Within DFT (r2SCAN), manganese tungsten nitride (Mn₃₁WN₃₂) in I4/mmm, tetragonal is found to have a crystal density of 6.50 g cm⁻³, an energy relative to competing phases of 22 meV per atom, a cohesive energy per atom of 4.65 eV/atom and an electronic density of states at the Fermi level N(EF) of 0.29 per eV per atom.

NdZnGe in P63/mmc was studied in DFT (r2SCAN), where its K0 equals 81 GPa.

Within r²SCAN+rVV10, ThCl2 in P63/mmc is found to have a heat of formation of -2.09 eV/atom.

Within r²SCAN, against HSE06's band edges, an oxygen vacancy (V_O) in tetragonal Zn₂TiO₄ is found to have a depth of the V_O donor level below the conduction band edge of 1.34 eV and a distance of the deepest charge transition level from the closer band edge of 1.34 eV.

Within hybrid DFT (HSE06), In2TeS4 in Pmma is found to have a calculated energy band gap of 1.36 eV.

A (0001) slab of zinc tungsten nitride (ZnWN₂) in P6₃/mmc, hexagonal was studied in DFT (r2SCAN), where its surface energy σ equals 1.51 J/m².

Li₁₆Ta₁₅PO₄₈ in Cm, monoclinic was studied in r²SCANh, where its calculated electronic band gap Eg with SOC included equals 3.59 eV, its crystal density equals 7.38 g cm⁻³ and its energy relative to competing phases equals 156 meV per atom.

La₁₅Ni₂₀HP₂₀O₁₀ in I4, tetragonal (spin-unpolarized) was studied in DFT (r2SCAN), where its heat of formation equals -1.68 eV/atom.

Within r²SCAN+rVV10, the (11-23) surface of Zn5SeS4 in R3m is found to have a surface energy σ of 0.79 J/m².

Ca3TeO6 in P21/c was studied in hybrid DFT (HSE06), where its calculated lowest direct bandgap equals 5.83 eV.

tantalum niobium selenide (Ta₃NbSe₂) in P4mm, tetragonal was studied in r²SCAN+rVV10, where its magnetic moment equals 0.00 μB per atom.

Within DFT (r2SCAN), molybdenum boride (MoB) in P-6m2, hexagonal is found to have a volume of 11.3 Å^3/atom. As measured, MoB (I41/amd) has a volume of 10.23 Å³/atom (diffraction).